ordered Sn0.0625Ge0.1875Si0.75 in R3m, -1.5% isotropic strain within the (0001) plane
functional: PET-MAD-S 1.6 (machine-learned potential)
volume: 20.9 Å³ per atom

ordered Zr0.5Ti0.5Ge in Pmn21
functional: GGA-PBE
density: 6.699 g/cm³
mean distance to the nearest neighbour: 2.655 Å
lattice constant a: 3.857 Å
lattice constant b: 6.897 Å
lattice constant c: 5.299 Å
mean distance from the Ge site to its 9 nearest neighbours: 2.744 Å

ZnCdTe2 in P-4m2
functional: GGA-PBE
lowest optical phonon at the zone centre (negative if imaginary): 44.28 cm⁻¹

O9Pb3Ti2Zr in Pmm2
functional: r2SCAN+rVV10
volume: 13.3 Å³ per atom

AlInO6Zn3 in R3m, -0.75% uniaxial deformation along [11-20]
functional: GGA-PBE
volume: 11.9 Å³ per atom

copper(II) metavanadate in P-1
functional: GGA-PBE
net moment: 0.11 μB per atom

HfP2Sr in R-3m, at 0.5 GPa
functional: SevenNet-l3i5 (machine-learned potential)
volume: 22.8 Å³ per atom

SSeZr, 2D sheet
functional: GGA-PBEsol
theoretical band gap: 0.55 eV

InO7ScSi2 in C2
functional: GGA-PBE
mean electron mass: 0.53 electron masses

Cu3Se3Y in R-3
functional: SevenNet-0 (machine-learned potential)
volume: 20.0 Å³ per atom

pretulite (scandium(III) phosphate)
functional: LAK
theoretical smallest direct gap: 5.464 eV

BiTaO4 in Cmmm
functional: GGA-PBE
energy of formation: -2.06 eV per atom

lead monotelluride in P63/mmc
functional: WC
energy of formation: -0.22 eV per atom
experiment: PbTe (altaite, Fm-3m): formation enthalpy -70.91 kJ/mol (298 K)

ordered W0.5Mo0.5Se2 in P-6m2
functional: optB88-vdW
theoretical band gap: 0.78 eV
experiment: W0.5Mo0.5Se2 (monolayer, P63/mmc): optical gap 1.65 eV (monolayer, 12 K, photoluminescence)

Cd2Zn2Se3Te in Cm
functional: HSE06@PBE
theoretical smallest direct gap: 1.095 eV

GeLi2O6Te in R3, +2% (0001) biaxial strain, out-of-plane dimension fixed
functional: PBE+D3(BJ)
theoretical band gap: 1.48 eV
experiment: unstrained GeLi2O6Te (R3): band gap 4.65 eV (powder, diffuse reflectance)

Cl3Li2N3NaSc3 in Cm, +1.2% isotropic strain within the (010) plane
functional: HSE06 hybrid DFT
theoretical smallest direct gap: 4.835 eV

CaLaScO4 in I4mm
functional: SevenNet-l3i5+D3(BJ) (machine-learned potential)
energy of formation: -2.84 eV per atom

Al2B2InN5 in R3m
functional: DFT-LDA
mean electron mass: 0.52 electron masses

CuF6MnV in P42nm
functional: MS2
remark: doubtful: the gap is so narrow that the bands may be crossed or inverted
theoretical band gap: 0.06 eV

Ca3Cu2O6Zn in P2/m
functional: SevenNet-0 (machine-learned potential)
bulk modulus: 114 GPa

Cd2GaP4Ta in Pmm2
functional: GGA-PBEsol
volume: 23.0 Å³ per atom

Ga4S2SeTe in Pm
functional: DFT-LDA
bulk modulus: 27 GPa

1T-titanium(IV) selenide, -1.6% isotropic strain within the (0001) plane
functional: PBE+D3(BJ)
strain normal to the (0001) plane: 0.919 %